With DFT (LDA), we obtain for Vac_{S} (q = 0) (site 2 of 2) in ordered AlTe0.25Se0.25S0.5 (#156) (72-atom cell, chemical potentials of the pure elements) (remark: doubtful: it includes the strain energy of another functional's geometry) an E_f of 4.28 eV.
With DFT-PBE, we obtain for As_{Ge} (site 5 of 5) in ordered Ge0.625Si0.375 (#156) (1 out of 20) a substitutional energy of 0.36 eV.
With hybrid DFT (HSE06), we obtain for the (11-20) Be3ZnS2Te2 surface (#160) (film thickness 7.7 Å) an E_vac − E_VBM of 6.03 eV.
With MACE-MPA-0 (machine-learned potential), we obtain for VFePd3Ni3 (#115) a volume of 13.1 Å3/atom.
Calculations on the (1 1 0) IrCo2Ni surface (#47) (film thickness 6.3 Å) with PW91 (remark: not the ground state) yield a surface energy of 2.34 J/m^2.
Calculations on the (1 1 1) LaB6 surface (#221) (film thickness 4.8 Å) with DFT-PBEsol yield a ⟨dNN⟩ of 1.809 Å, a slab thickness between the outermost nuclei of 3.084 Å and a minimum distance between any two atoms of 1.620 Å.
With PET-OMat-S (machine-learned potential), we obtain for I_{Br} in ordered Na3OBr0.5Cl0.5 (#225) (1 out of 4) a substitutional energy of 0.73 eV.
Calculations on CaSn (#63) with PET-OMat-S (machine-learned potential) yield a volume of 30.8 Å3/atom.
Calculations on the (0 0 1) MoFe2B4 surface (#71) (film thickness 18.8 Å) with WC yield a density of states within about 0.2 eV of the Fermi energy of 0.486 states/eV per atom, a DOS spin polarization near EF of -55.28 % and a maximum local spin moment of 1.843 μB.
Calculations on a neutral Cs interstitial in CsBe2BO3F2 (R32) (36-atom cell) with AM05 yield a cell spin magnetic moment of 1 μB and a maximum local spin moment of 0.105 μB.
With DFT-PBEsol, we obtain for NaCl a lattice parameter a of 5.595 Å, a theoretical density of 2.217 g/cm³, a ⟨dNN⟩ of 2.797 Å and a minimum distance between any two atoms of 2.797 Å. As measured, it has a = 5.64 Å (298 K) and a density of 2.2 g/cm³ (rock salt, 290 K).
With mBJ, we obtain for NaLaZr2O6 (#44) a calculated energy band gap of 4.39 eV.
Calculations on SnSi4GeC6 (#8) with DFT (r2SCAN) yield an average distance from Si to its 4 nearest neighbors of 1.919 Å and an average distance from Ge to its 4 nearest neighbors of 1.966 Å.
With DFT-PBE, we obtain for the (0 0 1) Fe3Ni4 surface (#12) (film thickness 5.8 Å) a calculated energy band gap of 0.00 eV.
Calculations on tetragonal WO3 (#130) with DFT (r2SCAN) (remark: doubtful: it includes the strain energy of another functional's geometry) yield a formation enthalpy of -2.31 eV per atom. When WO3 (α) is measured, the formation enthalpy is -842.9 kJ/mol (298 K).
Calculations on In_{Sb} (site 2 of 2) in PtBiSb (#146) (1 out of 8) with TPSS yield a density of states within about 0.4 eV of the Fermi energy of 0.355 states/eV per atom.
Calculations on the (0001) C40 TaSi2 surface (#181) (film thickness 6.6 Å) with DFT-PBE yield a work function Φ of 4.18 eV. Measurements on TaSi2 (P6222) find a work function of 4.71 eV (298 K).
Calculations on a (110) film of LiZnP (about 14 Å thick) with PBE+D3(BJ) yield a CBM depth below vacuum of 3.02 eV.
With rev-vdW-DF2, we obtain for Vac_{As} (q = 0) in WC-type TaAs (As-rich limit, 36-atom supercell) (remark: doubtful: it includes the strain energy of another functional's geometry) an E_f of 3.90 eV.
Calculations on a sheet of WSeTe (R3m) (2 layers) with PBE0@PBE (remark: doubtful) yield an E_vac − E_VBM of 5.84 eV.
Calculations on the (1 1 0) Al2MnCu surface (#123) (film thickness 7.9 Å) with WC yield a calculated energy band gap of 0.00 eV.
Calculations on ZnO with HSEsol yield a calculated energy band gap of 2.40 eV. Experimentally, ZnO (P63mc) has a band gap of 3.37 eV (300 K).
Calculations on a neutral K vacancy in KMgAs (Pmmn) (under -3% of biaxial strain in the (100) plane (on the ordered crystal's own axes), 24-atom cell, from the pure elements) with MACE-MPA-0 (machine-learned potential) yield an E_f of 1.15 eV.
With DFT (LDA), we obtain for Bi_{Sn} in SnSi5Ge6 (#156) (1 out of 4) a calculated E_gap (HOMO-LUMO) of 0.000 eV.
Calculations on Sb_{Sn} (site 2 of 2) in PbSn4Te5 (#139) (12.5% Sb-doped) with DFT (LDA) (remark: doubtful) yield a cell spin magnetic moment of 0.259 μB and a maximum local spin moment of 0.173 μB.
Calculations on NiBr2 (#166) with DFT (LDA) yield a maximum local spin moment of 1.341 μB. In experiments on it, the ordered moment is 2 μB (CdCl2 type, for Ni).
Calculations on NiIrSi2 (Pmn21) with r2SCAN+rVV10 yield a density of states within about 0.4 eV of the Fermi energy of 0.183 states/eV per atom.
With PBE+D3(BJ), we obtain for Mo2SSeTe2 (P3m1) a lattice parameter a of 3.352 Å and a lattice constant c of 12.98 Å.
Calculations on the (0001) Co3Ru surface (#194) (film thickness 6.0 Å) with DFT (r2SCAN) yield a net magnetization of 1.64 Bohr magnetons per atom.
With DFT-PBE, we obtain for a neutral Fe-on-As antisite in FeAs2 (Pnnm) (24-atom cell) a cell spin magnetic moment of 3 μB and a maximum local spin moment of 2.654 μB.
With DFT (r2SCAN), we obtain for ordered TiPtGe0.5Si0.5 (#115) a lattice parameter a of 4.175 Å and a lattice constant c of 5.912 Å.
Calculations on the (0001) MoRu3 surface (#194) (film thickness 6.4 Å) with DFT (r2SCAN) yield a surface energy of 2.68 J/m^2.